Computed values

GaSiP in R3m
functional: PET-OMAD-S (machine-learned potential)
remark: without LO-TO splitting
top optical phonon: 490 cm⁻¹

Pt₂Cu₃ intermetallic in No. 166, +2.4% biaxial strain in the (0001) plane
functional: PBEsol
remark: without LO-TO splitting
top optical phonon: 256 cm⁻¹

Li₂Hg₂PSb in No. 160, -0.5% uniaxial strain along [1-100]
functional: PET-MAD-S 1.6 (machine-learned potential)
remark: without LO-TO splitting
top optical phonon: 305 cm⁻¹

R-Nb₂O₅, +1.8% shear strain between [010] and [001]
functional: PBEsol
remark: without LO-TO splitting
top optical phonon: 813 cm⁻¹
lab value: unstrained Nb2O5 (N, C2/m): highest zone-centre phonon 995 cm⁻¹ (298 K)

InGa₄Al₂Sb₇ (indium gallium aluminum antimonide) in No. 160
functional: r2SCAN
remark: without LO-TO splitting
top optical phonon: 327 cm⁻¹

Co₂Sn₃Pb intermetallic in No. 42, at 2 GPa
functional: PBEsol
remark: without LO-TO splitting
top optical phonon: 222 cm⁻¹

AgInSn intermetallic in No. 166
functional: PBEsol
remark: without LO-TO splitting
top optical phonon: 145 cm⁻¹

ordered Cd₀.₂₅Zn₀.₇₅Te in No. 115
functional: r2SCAN
remark: without LO-TO splitting
top optical phonon: 191 cm⁻¹

stannite Cu2ZnGeSe4 in I-42m, -2% biaxial strain in the (001) plane
functional: MACE-MPA-0 (machine-learned potential)
remark: without LO-TO splitting
top optical phonon: 248 cm⁻¹

Sr₂Ca₂Cd₂P₂BiSb in No. 8
functional: PET-OMAD-S (machine-learned potential)
remark: without LO-TO splitting
top optical phonon: 261 cm⁻¹

Fe2Ni3Cu in P4/mmm
functional: EAM (force field)
remark: without LO-TO splitting
top optical phonon: 300 cm⁻¹

La₂InSn₃Al₄ intermetallic in No. 38
functional: r2SCAN
remark: doubtful: it relaxed to a cell whose proportions differ from the given one's by over 8%; without LO-TO splitting
top optical phonon: 300 cm⁻¹

MgLaCu₂ intermetallic in No. 225, +2.4% biaxial strain in the (111) plane
functional: HSE06
remark: without LO-TO splitting
top optical phonon: 226 cm⁻¹

CaNb2O6 in C2/m
functional: PBEsol
remark: without LO-TO splitting
top optical phonon: 850 cm⁻¹
lab value: CaNb2O6 (Pbcn): highest zone-centre phonon 904 cm⁻¹ (powder, FT-Raman at room temperature)

Fr2CuAgTiTe4 in C222
functional: HSE06
remark: without LO-TO splitting
top optical phonon: 286 cm⁻¹

MoPt₂Au₂ intermetallic in No. 164, +1% uniaxial strain along [1-100]
functional: MACE-MPA-0 (machine-learned potential)
remark: without LO-TO splitting
top optical phonon: 160 cm⁻¹

Y₂CuAgSn intermetallic in No. 38, at 4 GPa
functional: HSE06
remark: without LO-TO splitting
top optical phonon: 197 cm⁻¹

antiperovskite La₃InO in No. 221, at 0.5 GPa
functional: PBEsol
remark: without LO-TO splitting
top optical phonon: 359 cm⁻¹

HgCd4SeTe4 in R3m, +0.75% biaxial strain in the (0001) plane
functional: SevenNet-l3i5 (machine-learned potential)
remark: without LO-TO splitting
top optical phonon: 164 cm⁻¹

InBNP in No. 160, at 10 GPa
functional: PBEsol
remark: without LO-TO splitting
top optical phonon: 1008 cm⁻¹

AlB2-type ZrB₂ in No. 191, -0.5% biaxial strain in the (10-10) plane
functional: PBEsol
remark: without LO-TO splitting
top optical phonon: 802 cm⁻¹

Mg₂Al₂S₃Te₂ in No. 164, -1.6% biaxial strain in the (0001) plane
functional: r2SCAN+D3(BJ)
remark: without LO-TO splitting
top optical phonon: 581 cm⁻¹

TiZr₂S₂Se₄ in No. 12
functional: rVV10
remark: without LO-TO splitting
top optical phonon: 297 cm⁻¹

NbCoNiAl intermetallic in No. 216, at 6 GPa
functional: PBEsol
remark: without LO-TO splitting
top optical phonon: 328 cm⁻¹